{"formula": "PdRu7Ge4", "sg": "P-3m1", "xc": "MACE-MPA-0 (machine-learned potential)", "V/N [Å³/atom]": 14.1}
{"formula": "iron cobalt boride (FeCo2B4)", "sg": "#71", "xc": "r2SCAN", "polycrystalline longitudinal sound velocity [km/s]": 8.433, "polycrystalline shear wave velocity [km/s]": 4.743, "elastic Debye temperature θD [K]": 799.4}
{"formula": "CH6N4O4", "sg": "#14", "case": "at 6 GPa", "xc": "DD-r²SCANH", "remark": "doubtful: the step to a band edge, which was taken from another method's bands, may not hold here", "calculated electronic band gap [eV]": 4.80}
{"formula": "TaAgLi2SeS3", "sg": "#9", "xc": "PBEsol", "enthalpy of formation [eV atom⁻¹]": -0.76}
{"formula": "AlAgS2O8", "sg": "#12", "xc": "r2SCAN", "V/N [Å³/atom]": 12.0}
{"formula": "NaAs4N3O6", "sg": "#191", "xc": "SOGGA", "remark": "doubtful: it includes the strain energy of another functional's geometry", "enthalpy of formation [eV atom⁻¹]": -0.90}
{"formula": "Ta-Pd compound TaPd7", "sg": "#139", "xc": "TM", "remark": "doubtful: it includes the strain energy of another functional's geometry", "enthalpy of formation [eV atom⁻¹]": -0.31}
{"formula": "Ir-Ga compound Ir7Ga3", "sg": "#12", "xc": "PBEsol", "remark": "without LO-TO splitting", "highest Γ-point phonon frequency [cm-1]": 288}
{"formula": "TiTeSe2", "sg": "#6", "case": "under uniaxial strain of +3.6% in the [100] direction", "xc": "mBEEF", "remark": "doubtful: the average over energy may be far from the value at the Fermi level itself, and can even change the other way", "electronic density of states near the Fermi level (within about 0.2 eV) [states/eV per atom]": 0.176}
{"formula": "C2N2", "sg": "#61", "xc": "evGW@r²SCAN", "calculated electronic band gap [eV]": 9.94}
{"formula": "stannite SnCdCu2S4", "xc": "r2SCAN", "calculated Eg^dir [eV]": 0.266, "measured": "optical gap = 1.37 eV"}
{"formula": "LaBr3", "sg": "P63/mmc", "xc": "revM06", "calculated Eg^dir [eV]": 5.810, "measured": "LaBr3 (P63/m): band gap = 5.9 eV"}
{"formula": "Al5Sb3Te3", "sg": "#25", "xc": "PBEsol+D3", "harmonic average of the effective mass of holes over crystal directions [m_e]": 0.648}
{"formula": "Hf-Cr-Mn compound Hf2CrMn3", "sg": "#166", "case": "(10-10)-plane biaxial strain: +2.4%", "xc": "r2SCAN", "remark": "doubtful", "electronic density of states near the Fermi level (within about 0.2 eV) [states/eV per atom]": 0.533, "spin polarization near the Fermi level [%]": 35.49, "highest spin magnetic moment among all atomic sites [Bohr magnetons]": 2.330}
{"formula": "sodium niobium sulfide (NaNbS2)", "sg": "#187", "case": "(0001)-plane biaxial strain: -1%", "xc": "HSE06", "V/N [Å³/atom]": 17.5, "measured": "unstrained NaNbS2 (P63/mmc): volume = 17.81 Å³/atom (diffraction)"}
{"formula": "C10H4N2S2", "sg": "#14", "case": "(010)-plane biaxial strain: +3%", "xc": "HSE06+D3(BJ)", "conduction-band effective mass [m_e]": 2.47}